DFT results

PBE predicts that In2BN3 (Cmc21) has a volume of 11.7 Å³ per atom. PBEsol predicts that SrAl2TiO6 (I-42m, No. 121) has a volume of 9.9 Å³ per atom. PBEsol predicts that GeIn2S2Te2 (I-4m2) has a volume of 24.8 Å³ per atom. PET-OMAD-S (machine-learned potential) gives In2PAs (P-4m2) (-1% biaxial strain in the (001) plane) a volume of 26.6 Å³ per atom. MACE-MPA-0 (machine-learned potential) gives HfZr4TiN6 (Cm, No. 8) (-1.2% (100) biaxial strain) a volume of 11.5 Å³ per atom. SevenNet-l3i5 (machine-learned potential) gives Pb2ZrSnO6 (P4mm, No. 99) (P = 7.5 GPa) a volume of 13.9 Å³ per atom. GFN1-xTB (tight binding) predicts that Mo3NbS8 (P-6m2, No. 187) (remark: doubtful: it relaxed to a cell whose proportions differ from the given one's by over 8%) has a volume of 17.4 Å³ per atom. PBE predicts that La2CoAlO6 (P4/mmm, No. 123) (P = 5 GPa) has a volume of 10.8 Å³ per atom. LDA gives Sr2TiN2Br2 (I4/mmm, No. 139) (P = 10 GPa) a volume of 16.6 Å³ per atom. Measurements on FeNi (P4/mmm) find a volume of 11.49 Å³/atom (diffraction). MEAM (force field) predicts that FeNi (R-3m, No. 166) has a volume of 11.5 Å³ per atom. r2SCAN gives Cd2BiCl (R-3m, No. 166) a volume of 28.1 Å³ per atom. PBEsol predicts that diniobium carbide (P-3m1, No. 164) (+1% (0001) biaxial strain) has a volume of 14.0 Å³ per atom. PET-MAD-S 1.6 (machine-learned potential) gives TaNb5Bi6 (Cm, No. 8) a volume of 23.0 Å³ per atom. Measurements on TaN (P-6m2) find a volume of 10.78 Å³/atom (diffraction). LAK gives theta-TaN (P-6m2) a volume of 11.1 Å³ per atom. PBEsol gives PtAu2CdZn4 (R-3m, No. 166) a volume of 15.4 Å³ per atom. LDA predicts that TlCuZrN2 (P-4m2) has a volume of 17.0 Å³ per atom. PBEsol predicts that Pb3HfTi2O9 (P4/mmm) has a volume of 12.7 Å³ per atom. PBEsol gives Mg2SeSO2 (R3m, No. 160) a volume of 15.0 Å³ per atom. GFN1-xTB (tight binding) gives ZrTi3O8 (C222) (-1.6% uniaxial strain along [001]) a volume of 10.8 Å³ per atom. rev-vdW-DF2 predicts that TaMoS2Te2 (P-6m2, No. 187) (under uniaxial strain of -0.8% in the [0001] direction) has a volume of 21.4 Å³ per atom. LDA gives ordered Ga0.2Al0.8Sb (R3m, No. 160) a volume of 28.3 Å³ per atom. Experimentally, PbSnO3 (Fd-3m) has a volume of 15.39 Å³/atom (diffraction). WC predicts that lead metastannate (R3m, No. 160) has a volume of 14.1 Å³ per atom. r2SCAN predicts that Sn2GeSiO8 (I-4, No. 82) has a volume of 10.1 Å³ per atom. When WO3 (P4/ncc) is measured, the volume is 13.74 Å³/atom (diffraction). PET-OMAD-S (machine-learned potential) predicts that tetragonal tungsten(VI) oxide (P4/ncc, No. 130) has a volume of 13.7 Å³ per atom.